Computed values

AgCuP$_4$ [Pc, #7] was studied in r²SCAN, where its volume equals 18 Å³/atom.
Within r²SCAN, the (10-1) surface of GeSeS [C2] is found to have a surface energy of 0.2 J/m2.
ScTi2 [P6/mmm] was studied in r²SCAN, where its bulk modulus equals 79 GPa.
Within r²SCAN, HfBa$_2$Si$_2$O$_8$ [P$\bar{3}$, #147] is found to have a formation energy of -3.3 eV/atom.
a Be$_2$Pt$_2$Mg(1 0 0) slab [P4/mbm, #127] was studied in r²SCAN, where its surface energy equals 1.6 J/m2.
Within HSE06, fergusonite NbYO$_4$ [C2/c, #15] is found to have a calculated least direct gap of 5.38 eV. Experimentally, NbYO4 (C2/c) has an optical gap of 4.4 eV (at an unstated temperature, from Tauc plots of transmittance, on a single crystal).
Within r²SCAN, AlMgNaAs$_2$ [P2/m, #10] is found to have a density of 3.31 g/cm³, an energy above competing phases of -14 meV/atom and a cohesive energy of 3.16 eV/atom.
Within r²SCAN, Mg$_9$Y [P$\bar{6}$m2, #187] is found to have a shear modulus of 16 GPa and a Young's modulus of 41 GPa.
Al$_7$YN$_8$ [P3m1, #156] was studied in HSE06, where its calculated band gap equals 4.5 eV.
Within r²SCAN, ScO [Fm$\bar{3}$m, #225] is found to have a density of 4.60 g/cm³, an energy above competing phases of 98 meV/atom and a states at Fermi level of 0.45 per eV per atom.
TiGe$_2$O$_6$ [P4$_2$/mnm, #136] was studied in HSE06, where its formation energy equals -2.2 eV/atom.
Within r²SCAN+rVV10, SnKSb [R$\bar{3}$m, #166] is found to have a shear modulus of 16 GPa and a Young's modulus of 40 GPa.
half-Heusler RuTaSb was studied in r²SCAN, where its bulk modulus equals 192 GPa.
ZrY$_6$N$_7$ [R$\bar{3}$, #148] was studied in r²SCAN, where its phonon-limited resistivity at 300 K along the best direction in r2SCAN equals 20.64 μΩ cm, its ratio of the highest to the lowest resistivity by direction in r2SCAN equals 1.29, its phonon-limited resistivity at 77 K by Ziman's formula in r2SCAN equals 1.10 μΩ cm, its rise of the phonon-limited resistivity with temperature at 300 K in r2SCAN equals 0.482 % per K, its Drude lifetime of the electrons at 300 K in r2SCAN equals 18.4 fs and its plasma energy in r2SCAN equals 3.45 eV.
gamma-MnS [P6$_3$mc, #186] was studied in HSE06, where its calculated band gap equals 3.9 eV.
Within r²SCAN, a W$_3$TaC$_4$(40$\bar{4}$1) slab [P$\bar{6}$m2, #187] is found to have a surface energy of 3.4 J/m2.
RbTe2 [I4/mmm] was studied in r²SCAN+rVV10, where its calculated band gap equals 0.0 eV.
In$_2$CdGeN$_4$ [Cmc2$_1$, #36] was studied in Boltzmann equation in r²SCAN, where its share of the lattice thermal conductivity that is tunnelling between modes at 300 K by the Boltzmann equation in r2SCAN equals 0.45 %, its ratio of the best direction's lattice thermal conductivity to the worst's at 300 K by the Boltzmann equation in r2SCAN equals 1.20, its lattice thermal conductivity in its worst direction at 300 K by the Boltzmann equation in r2SCAN equals 27.99 W/(m K), its mean width of the phonons, as a share of their frequency, at 300 K by the Boltzmann equation in r2SCAN equals 0.44 % and its mean lattice thermal conductivity in r2SCAN at 300 K equals 30.0 W/(m K).
Within HSE06+D3, rutile (TiO$_2$) is found to have a calculated band gap of 3.5 eV. Experimentally, it has a band gap of 3.0 eV (rutile).
Within HSE06 with spin-orbit coupling where it matters, over all directions, GaCsS$_2$-mC16 is found to have a mean electron effective mass of 0.45 m_e.
TiHfPb$_4$O$_8$ [P$\bar{4}$b2, #117] (wavelength: 589) was studied in HSE06 with independent particles, at long wavelengths, where its long-wave refractive index by independent particles on HSE06's bands equals 2.18 and its long-wave birefringence by independent particles on HSE06's bands equals 0.015.
InBiTe$_2$ [R$\bar{3}$m, #166] was studied in HSE06 (remark: without spin-orbit coupling), where its calculated band gap equals 0.0 eV.
Within HSEsol, wurtzite ZnTe [P63mc] is found to have a calculated band gap of 2.3 eV. When ZnTe (P63mc) is measured, the band gap is 2.3 eV (nanostructure, micro-photoluminescence of single nanowires at room temperature).
Within HSE06, V$_3$Mg$_4$CuO$_{12}$ [I$\bar{4}$2d, #122] is found to have a calculated least direct gap of 2.88 eV, a density of 3.76 g/cm³ and an energy above competing phases of 28 meV/atom.